{"compound": "LaScO3", "space_group": "P2/c", "method": "r²SCAN", "computed Eg [eV]": 3.84, "observed": "LaScO3 (Pnma): band gap 6.0 eV (onset of optical conductivity)"}
{"compound": "SnSb3", "space_group": "R-3m", "system": "-1% uniaxial strain along [11-20]", "method": "TASK", "computed Eg [eV]": 0.00}